Crystal	Space group	Case	Method	Remark	Result	experiment
FeTaSe4	#8	isolated sheet, thickness of 2 layers	PBE+D3(BJ)	doubtful	mean nearest-neighbor separation 2.443 Å; thickness excluding van der Waals radii 9.648 Å; average layer-to-layer distance 6.270 Å	-
(110) BSbO4 surface	#141	t_film = 8.9 Å	DFT (PBEsol)	-	ionisation energy 8.11 eV	-
wurtzite CdTe	P63mc	(10-10) surface, 3.9 Å film	DFT (PBEsol)	-	electron affinity (EA) 3.31 eV	CdTe (cubic, F-43m): electron affinity = 4.28 eV
CdZnSiS4	#74	-	PET-MAD-S 1.6+D3(BJ) (machine-learned potential)	-	Voigt–Reuss–Hill shear modulus 26.56 GPa; VRH Young's modulus 72.22 GPa; Γ-point frequency of the computational cell's topmost phonon branch 443.8 cm⁻¹; isotropic Poisson ratio (VRH) 0.360; longitudinal acoustic velocity (polycrystalline average) 5.405 km/s; aggregate shear-wave velocity V_S 2.530 km/s	-
GeSnO4	Cmmm	(010) surface, 13.3 Å film	HSE06@PBE	-	electron affinity (EA) 6.11 eV	-
CrMoCN	P3m1	(11-20) surface, 4.2 Å film	vdW-DF-cx	doubtful	work function 4.29 eV	-
ordered PtNiSi0.5Ge1.5	#6	zinc dopant on a platinum site (Zn_Pt) (next to 5 Ge, 4 Ni and 1 Si), sublattice concentration 1/8	PET-OMat-S (machine-learned potential)	-	substitution energy E_sub 1.64 eV	-
Li2GaAlO4	C2/m	(010) surface, 4.3 Å film	DFT (PBE)	-	electron affinity (EA) 3.29 eV	-
Si8O15N	#5	-	DFT (r2SCAN)	-	highest spin moment of any atom 0.549 μB	-
Rh	Fm-3m	(111) surface, 10.9 Å film	PW91	-	theoretical band-gap energy 0.00 eV	bulk Rh (Fm-3m): band gap = 0 eV (a metal, no gap)
ordered CuCl0.5Br0.5	#26	-	DFT (PBEsol)	-	electron band mass 0.17 m_e	-
zinc-blende Sn0.5Si0.5	-	-	DFT (PBE)	doubtful: it includes the strain energy of another functional's geometry	ΔE_mix vs. Fd-3m Si and Fd-3m Sn 144.0 meV atom⁻¹	-